First-principles data

According to derived from HSE06 and from r²SCAN's bands fitted to HSE06's (with spin-orbit coupling), 2H-LiNbS2 (P63/mmc) (temperature: 300, bands: hse06, carriers: holes, doping: 19) has a calculated E_g (with SOC) of 1.14 eV. According to derived from HSE06 and from r²SCAN's bands fitted to HSE06's (with spin-orbit coupling), MgHgO2 (R-3m) (temperature: 300, bands: hse06, carriers: holes, doping: 19) has a calculated E_g (with SOC) of 3.17 eV. According to derived from HSE06+D3 and from r²SCAN's bands fitted to HSE06's (with spin-orbit coupling), rhombohedral CaAl2Se4 (R-3m) (temperature: 300, bands: hse06, carriers: holes, doping: 19) has a calculated E_g (with SOC) of 1.67 eV. According to derived from HSE06 and from r²SCAN's bands fitted to HSE06's (with spin-orbit coupling), Li2MgS2 (P-3m1) (temperature: 300, bands: hse06, carriers: holes, doping: 19) has a calculated E_g (with SOC) of 4.62 eV. According to DFT-HSE06, monoclinic Hg2MoTe2O8 (C2/c) has a calculated E_g (with SOC) of 4.40 eV and an energy relative to the most stable decomposition products of 17 meV/atom. At the derived from HSE06 and from r²SCAN's bands fitted to HSE06's (with spin-orbit coupling) level, SrAlSiH (P3m1) shows a calculated E_g (with SOC) of 1.12 eV. Experiment gives SrAlSiH (P3m1) an optical gap of 0.63 eV (at an unstated temperature, by optical absorption). According to HSE06, changed by as much as spin-orbit coupling changes PBE's, trigonal In3PS2 (P3m1) (gap: HSE06, wavelength: 589, thickness: 500) has a calculated E_g (with SOC) of 1.13 eV. At the HSE06 (with r²SCAN's spin-orbit coupling added) level, hexagonal Sr2AgPI2 (P6_3/mmc) (gap: HSE06, wavelength: 589, thickness: 500) shows a calculated E_g (with SOC) of 1.69 eV and a calculated lowest direct gap minus fundamental gap (SOC included) of 0.00 eV. According to HSE06 (with r²SCAN's spin-orbit coupling added), rhombohedral LiBi(CO3)2 (R-3) (gap: HSE06, wavelength: 589, thickness: 500) has a calculated E_g (with SOC) of 4.33 eV and a calculated lowest direct gap minus fundamental gap (SOC included) of 0.09 eV. At the r²SCAN's bands with HSE06's correction to the gap (with spin-orbit coupling) level, LiCu2VO4 (P-42m) (temperature: 900, carriers: electrons, doping: 19) shows a calculated E_g (with SOC) of 2.10 eV. According to derived from HSE06 and from r²SCAN's bands fitted to HSE06's (with spin-orbit coupling), hexagonal NbHS2 (P6_3/mmc) (temperature: 300, bands: hse06, carriers: holes, doping: 19) has a calculated E_g (with SOC) of 2.29 eV. According to r²SCAN's bands with HSE06's correction to the gap (with spin-orbit coupling), rhombohedral LiSbTe2 (R-3m) (temperature: 300, carriers: holes, doping: 19) has a calculated E_g (with SOC) of 0.85 eV. At the r²SCAN's bands with HSE06's correction to the gap (with spin-orbit coupling) level, tetragonal Li3VO4 (I-42m) (temperature: 900, carriers: electrons, doping: 19) shows a calculated E_g (with SOC) of 5.74 eV. Experimentally, Li3VO4 (Pmn21) has an optical gap of 3.87 eV (single crystal, UV-visible transmission edge). At the r²SCAN's bands with HSE06's correction to the gap (with spin-orbit coupling) level, cinnabar HgTe (temperature: 300, carriers: electrons, doping: 19) shows a calculated E_g (with SOC) of 0.91 eV. Experimentally, HgTe (F-43m) has a band gap of 0.0 eV (300 K). At the derived from HSE06 and from r²SCAN's bands fitted to HSE06's (with spin-orbit coupling) level, RbCuPdSe5 (P21/m) shows a calculated E_g (with SOC) of 1.75 eV. According to derived from HSE06+D3 and from r²SCAN's bands fitted to HSE06's (with spin-orbit coupling), CdI2-type SnSe2 has a calculated E_g (with SOC) of 1.07 eV. Experiment gives it a band gap of 1.0 eV (CdI2 type (C6), indirect). At the DFT-HSE06 level, La2Hf3O9 (Pmc21) shows a calculated E_g (with SOC) of 5.81 eV. According to r²SCAN's bands with HSE06+D3's correction to the gap (with spin-orbit coupling), CaMgAsI (P-3m1) (temperature: 300, carriers: holes, doping: 19) has a calculated E_g (with SOC) of 2.35 eV. According to derived from HSE06 and from r²SCAN's bands fitted to HSE06's (with spin-orbit coupling), Be2GeO4 (P-1) (temperature: 300, bands: hse06, carriers: electrons, doping: 19) has a calculated E_g (with SOC) of 5.50 eV. According to derived from HSE06 and from r²SCAN's bands with HSE06's correction to the gap (with spin-orbit coupling), tetragonal Li2HgSnTe4 (I-42m) has a calculated E_g (with SOC) of 1.02 eV. At the derived from HSE06 and from r²SCAN's bands fitted to HSE06's (with spin-orbit coupling) level, tetragonal Zn5TeSe4 (I-4m2) (temperature: 300, bands: hse06, carriers: holes, doping: 19) shows a calculated E_g (with SOC) of 1.84 eV. According to r²SCAN's bands with HSE06's correction to the gap (with spin-orbit coupling), trigonal Tm2O2Se (P-3m1) (temperature: 300, carriers: holes, doping: 19) (remark: 4f levels left out) has a calculated E_g (with SOC) of 2.91 eV. At the derived from HSE06 and from r²SCAN's bands fitted to HSE06's (with spin-orbit coupling) level, tetragonal NaLiS (P4/nmm) (temperature: 300, bands: hse06, carriers: holes, doping: 19) shows a calculated E_g (with SOC) of 4.17 eV. At the HSE06 (with r²SCAN's spin-orbit coupling added) level, orthorhombic Na4TiSe4 (Pnma) (gap: HSE06, wavelength: 589, thickness: 500) shows a calculated E_g (with SOC) of 3.10 eV and a calculated lowest direct gap minus fundamental gap (SOC included) of 0.01 eV.